SrLaAu2P2 (P-3m1)
functional: HSE12s
volume: 22.8 Å^3/atom

Y3LiNiCuAl3 (P-6)
functional: optB86b-vdW
volume: 19.2 Å^3/atom

wurtzite BAs (P63mc), -0.5% biaxial strain in the (10-10) plane
functional: PET-OMat-S (machine-learned potential)
volume: 13.9 Å^3/atom
measured: unstrained BAs (F-43m): volume = 13.63 Å³/atom (diffraction)

BaSbO3 (R-3), -1.5% (11-20) biaxial strain
functional: HSE06 hybrid DFT
volume: 14.9 Å^3/atom

Ti2Al3Ag3 (Pm)
functional: PET-OMat-S (machine-learned potential)
remark: doubtful: the cells may differ in a second way, such as a distortion that only some of them made, so their differences needn't come from the stated change
volume: 16.8 Å^3/atom

Ag3Ga2 (P-3m1)
functional: AM05
volume: 17.6 Å^3/atom

TaNb2Cu6In3 (Cmmm)
functional: BEEF-vdW
volume: 16.3 Å^3/atom

SeIBr (P1)
functional: SevenNet-0+D3(BJ) (machine-learned potential)
remark: doubtful: it relaxed to a cell whose proportions differ from the given one's by over 8%
volume: 34.0 Å^3/atom

Heusler MnCo2Si (Fm-3m), +1.5% (110) biaxial strain
functional: MACE-MPA-0 (machine-learned potential)
volume: 11.2 Å^3/atom
measured: unstrained MnCo2Si (Fm-3m): volume = 11.09 Å³/atom (diffraction)

MoWSi2C4 (P3m1)
functional: MS-PBEl
volume: 11.5 Å^3/atom

AgHg2GaTe4 (I-42m), -1.2% (001) biaxial strain
functional: HSE06 hybrid DFT
volume: 32.8 Å^3/atom

Sc2RuIn (P4/mmm), at p = 1 GPa
functional: DFT (PBEsol)
volume: 18.7 Å^3/atom
measured: Sc2RuIn (P4/mmm) at ambient pressure: volume = 19.23 Å³/atom (293 K, diffraction)